{"formula": "Ca8Cr3RhV4O24", "sg": "P-1", "xc": "r2SCAN+U", "average volume per atom [Å^3/atom]": 10.7}
{"formula": "Cu2MgSiSe4", "sg": "Pmn21", "xc": "HSE", "average volume per atom [Å^3/atom]": 22.3, "lab value": "volume = 21.98 Å³/atom (293 K, diffraction)"}
{"formula": "Ba2CsPd2Si15", "sg": "F-43m", "xc": "r²SCAN", "average volume per atom [Å^3/atom]": 21.4}
{"formula": "UO3", "sg": "Pm-3m", "xc": "r²SCAN", "average volume per atom [Å^3/atom]": 17.7, "lab value": "volume = 18.06 Å³/atom (diffraction)"}
{"formula": "Dy3GaO6", "sg": "Cmc21", "xc": "r²SCAN", "average volume per atom [Å^3/atom]": 13.2, "lab value": "volume = 13.43 Å³/atom (diffraction)"}
{"formula": "HgTi3O7", "sg": "Cc", "xc": "HSE", "average volume per atom [Å^3/atom]": 11.2}
{"formula": "CuBeSi", "sg": "F-43m", "xc": "r²SCAN", "average volume per atom [Å^3/atom]": 13.0}
{"formula": "F7H3Li2Mg3Rb2", "sg": "Immm", "xc": "r2SCAN+rVV10", "average volume per atom [Å^3/atom]": 11.7}